DFT results

crystal & symmetry & system & theory & remark & result & experiment \\
\hline
ZnAl2Se4 & I41/amd & Ti substituting for Al, 1 in 8 & HSE06 & - & calculated widest gap near the Fermi level 2.023 eV; calculated gap between filled and empty levels 2.023 eV; net spin moment of the cell 1 μB; largest spin moment on one atom 0.860 μB & undoped ZnAl2Se4 (I-4): band gap = 3.52 eV (13 K, optical energy gap) \\
Hf2Ba3O7 & I4/mmm & - & WC & - & calculated widest gap near the Fermi level 3.553 eV; calculated gap between filled and empty levels 3.553 eV & - \\
AuSc3O6 & P-1 & neutral oxygen vacancy (next to 4 Sc), cell size N_atoms = 30 & HSE06 & - & calculated widest gap near the Fermi level 2.624 eV; calculated gap between filled and empty levels 2.624 eV & - \\
W6PCl17 & Imm2 & neutral W vacancy (8-fold site), 24-atom cell & HISS & - & calculated widest gap near the Fermi level 0.686 eV; calculated gap between filled and empty levels 0.686 eV; net spin moment of the cell 0.000 μB; largest spin moment on one atom 0.690 μB & - \\
CaSiO3-walstromite & - & bismuth on the calcium site (site 1 of 3), 1 out of 6 & HISS & - & calculated widest gap near the Fermi level 3.577 eV; calculated gap between filled and empty levels 2.310 eV; net spin moment of the cell 1 μB; largest spin moment on one atom 0.245 μB & - \\
NiMgP2O7 & C2 & nitrogen on the oxygen site (site 1 of 4), 1 out of 21 & HSE06 & - & calculated widest gap near the Fermi level 3.023 eV; calculated gap between filled and empty levels 2.241 eV; net spin moment of the cell 7 μB; largest spin moment on one atom 1.776 μB & - \\
TaBiO4 & P-1 & - & BLYP & - & calculated widest gap near the Fermi level 3.003 eV; calculated gap between filled and empty levels 3.003 eV & band gap = 3.06 eV (powder, UV-vis diffuse reflectance) \\
Cd6STe5 & P3m1 & phosphorus on the tellurium site (site 1 of 5), 1 out of 15 & HSE06 & doubtful & calculated widest gap near the Fermi level 1.080 eV & - \\
Mg3Ca4H14 & P31m & - & optB86b-vdW & - & calculated widest gap near the Fermi level 3.186 eV; calculated gap between filled and empty levels 3.186 eV & - \\
Sn3TiS6Se2 & P3m1 & neutral selenium vacancy (site 1 of 2), cell size N_atoms = 36 & HSE06+D3(BJ) & doubtful: the cells may differ in a second way, such as a distortion that only some of them made, so their differences needn't come from the stated change & calculated widest gap near the Fermi level 0.844 eV; calculated gap between filled and empty levels 0.844 eV & - \\
ZrS2 & - & vanadium on the zirconium site in a sheet, 11.1% V doping & HISS & doubtful & calculated widest gap near the Fermi level 1.935 eV; calculated gap between filled and empty levels 1.935 eV & - \\
Tl2TeCl2Br4 & C2/m & - & HSE06 & - & calculated widest gap near the Fermi level 2.763 eV; calculated gap between filled and empty levels 2.763 eV & - \\
Cd2Hg2Se3Te & P3m1 & neutral H interstitial, 32-atom cell & HSE06 & - & calculated widest gap near the Fermi level 0.217 eV; calculated gap between filled and empty levels 0.000 eV & - \\
SnPb2MgTe4 & P2/m & neutral lithium at an interstitial site, cell size N_atoms = 32 & HSE06 & - & calculated widest gap near the Fermi level 0.494 eV; calculated gap between filled and empty levels 0.000 eV & - \\
orthorhombic GaLaO3 & - & hafnium on the lanthanum site, 1 out of 8 & HSE06 & - & calculated widest gap near the Fermi level 4.834 eV; calculated gap between filled and empty levels 0.000 eV & undoped GaLaO3 (orthorhombic perovskite, Pnma): band gap = 4.4 eV \\
Cu2MgP2O8 & P1 & neutral phosphorus on the copper site (site 2 of 2), cell size N_atoms = 26 & r²SCANh & doubtful & calculated widest gap near the Fermi level 2.155 eV & - \\
CuHgSeBr & Pmma & - & HSE06 & - & calculated widest gap near the Fermi level 1.754 eV; calculated gap between filled and empty levels 1.754 eV & - \\
BaMgTe2O7 & Ama2 & Sr substituting for Ba, 1 in 4 & r²SCANh & - & calculated widest gap near the Fermi level 3.633 eV; calculated gap between filled and empty levels 3.633 eV & - \\
Al3InP3Sb & R3m & zinc on the aluminum site (next to 4 P), 1 out of 12 & LDA & doubtful: the moment doesn't fit the electron count, so bands are partly filled on this k-mesh & calculated widest gap near the Fermi level 0.522 eV; calculated gap between filled and empty levels 0.000 eV & - \\
Al5GaP3As3 & Pm & - & WC & - & calculated widest gap near the Fermi level 1.251 eV; calculated gap between filled and empty levels 1.251 eV & - \\
CrLi2O2F & P-3m1 & mercury on the lithium site, 1 out of 8 & HSE06 & not the ground state; doubtful & calculated widest gap near the Fermi level 1.568 eV & - \\
TlGeSbBr6 & P312 & - & SG4 & - & calculated widest gap near the Fermi level 1.871 eV; calculated gap between filled and empty levels 1.871 eV & - \\
rhombohedral Sb2Te3 & R-3m & - & HLE17 & - & calculated widest gap near the Fermi level 0.452 eV; calculated gap between filled and empty levels 0.452 eV & band gap = 0.3 eV (rhombohedral) \\
double perovskite TaAlSr2O6 & - & - & LDA & - & calculated widest gap near the Fermi level 3.510 eV; calculated gap between filled and empty levels 3.510 eV & - \\
Mg3CrN4 & Pmn21 & Si substituting for N (site 1 of 3), 12.5% Si & mBJ & - & calculated widest gap near the Fermi level 0.375 eV; calculated gap between filled and empty levels 0.000 eV & - \\
SnHf2GeO8 & Pmmm & neutral germanium vacancy, cell size N_atoms = 48 & PBEsol & doubtful & calculated widest gap near the Fermi level 2.486 eV & - \\
RbCl2F & P4/mmm & neutral fluorine vacancy, cell size N_atoms = 32 & DD-RSH-CAM & - & calculated widest gap near the Fermi level 4.826 eV; calculated gap between filled and empty levels 4.826 eV; net spin moment of the cell 1 μB; largest spin moment on one atom 0.542 μB & - \\
GeO2 & Ama2 & - & HISS & - & calculated widest gap near the Fermi level 7.021 eV; calculated gap between filled and empty levels 7.021 eV & GeO2 (rutile, P42/mnm): band gap = 4.68 eV (10 K, optical absorption) \\
ordered In0.4Ga0.6As & Cm & - & HSE06 & - & calculated widest gap near the Fermi level 0.759 eV; calculated gap between filled and empty levels 0.759 eV & In0.4Ga0.6As (alloy, F-43m): band gap = 0.9 eV (polycrystal, direct, n-type, extrapolated to 0 K, optical absorption) \\
TiZrPb2O6 & P4mm & neutral oxygen vacancy (next to 2 Ti), cell size N_atoms = 30 & PBEsol & - & calculated widest gap near the Fermi level 1.135 eV; calculated gap between filled and empty levels 0.260 eV & - \\
HgLiCsTe2 & I-4m2 & sodium on the lithium site, 1 out of 5 & PBE0 & - & calculated widest gap near the Fermi level 2.010 eV; calculated gap between filled and empty levels 2.010 eV & - \\
Ga3NAs2 & C2221 & - & HSE06 & - & calculated widest gap near the Fermi level 1.042 eV; calculated gap between filled and empty levels 1.042 eV & - \\